r²SCAN run on (H₃O)PbI₃ (No. 40) finished: average volume per atom = 28.2 Å³/atom
r2SCAN+rVV10 run on NaLaSnSe4 (Ama2) finished: average volume per atom = 27.9 Å³/atom
r²SCAN run on Y₃AsS₂ (No. 139) finished: average volume per atom = 22.3 Å³/atom
r2SCAN+rVV10 run on RbAg₂VS₄ (No. 121) finished: average volume per atom = 23.5 Å³/atom
r2SCAN+rVV10 run on InS (No. 12) finished: average volume per atom = 23.5 Å³/atom; vs measured: InS (Pnnm): volume 23.29 Å³/atom (diffraction)
r²SCAN run on LuAuAl (No. 62) finished: average volume per atom = 19.7 Å³/atom
GGA-PBEsol run on PdOsSb2Se2 (P21) finished: average volume per atom = 20.2 Å³/atom
r2SCAN+rVV10 run on demicheleite-(Cl) (BiSCl) finished: average volume per atom = 25.7 Å³/atom; vs measured: volume 25.79 Å³/atom (diffraction)
GGA-PBEsol run on LiMg₂Pt (No. 225) finished: average volume per atom = 16.1 Å³/atom
r²SCAN run on TiCrRh₂ (No. 225) finished: average volume per atom = 14.4 Å³/atom
r2SCAN+rVV10 run on Rb₂LiSbCl₆ (No. 225) finished: average volume per atom = 27.2 Å³/atom
r2SCAN+D4 run on Te2SO7 (Pmn21) finished: average volume per atom = 14.4 Å³/atom; vs measured: volume 14.33 Å³/atom (diffraction)
r²SCAN run on alpha-NaTiO(PO₄) finished: average volume per atom = 11.3 Å³/atom
r²SCAN run on CsRb2AlF6 (F-43m) finished: average volume per atom = 17.9 Å³/atom
r²SCAN run on FeCoGaSi (No. 216) finished: average volume per atom = 11.0 Å³/atom
GGA-PBEsol run on KBiF4 (R-3m) finished: average volume per atom = 17.1 Å³/atom
r²SCAN run on KMg₂Zn₂As₃ (No. 166) finished: average volume per atom = 23.4 Å³/atom
r²SCAN run on KCa₃(CO₃)₂F₃ (No. 150) finished: average volume per atom = 13.3 Å³/atom
r²SCAN run on MgCu₃Al₄Sn (No. 119) finished: average volume per atom = 17.0 Å³/atom
r²SCAN run on Ca₂As (No. 166) finished: average volume per atom = 36.9 Å³/atom
r²SCAN run on NdScNiAs₂ (No. 186) finished: average volume per atom = 19.8 Å³/atom
r²SCAN run on zircon-type ErPO₄ finished: average volume per atom = 11.6 Å³/atom; vs measured: volume 11.73 Å³/atom (diffraction)
r2SCAN+rVV10 run on PtPo2 (P-3m1) finished: average volume per atom = 27.6 Å³/atom
rev-vdW-DF2 run on LiSnF3 (R3m) finished: average volume per atom = 13.5 Å³/atom
r²SCAN run on CsHBr₄ (No. 8) finished: average volume per atom = 33.7 Å³/atom
HSE06+D3 run on InSeBr (No. 160) finished: average volume per atom = 27.2 Å³/atom
r2SCAN+rVV10 run on GaSe (P-3m1) finished: average volume per atom = 24.6 Å³/atom; vs measured: GaSe (P63/mmc): volume 24.24 Å³/atom (diffraction)
HSE run on RaBaS₂ (No. 166) finished: average volume per atom = 34.4 Å³/atom
r²SCAN run on KIO₃ (No. 62) finished: average volume per atom = 18.8 Å³/atom; vs measured: KIO3 (P1): volume 17.76 Å³/atom (diffraction)
r2SCAN+rVV10 run on BaAuInBi (Cmcm) finished: average volume per atom = 30.4 Å³/atom
r²SCAN run on Ti₃Cu (No. 123) finished: average volume per atom = 16.0 Å³/atom; vs measured: volume 15.53 Å³/atom (diffraction)
r²SCAN run on GeP₂ (No. 26) finished: average volume per atom = 23.5 Å³/atom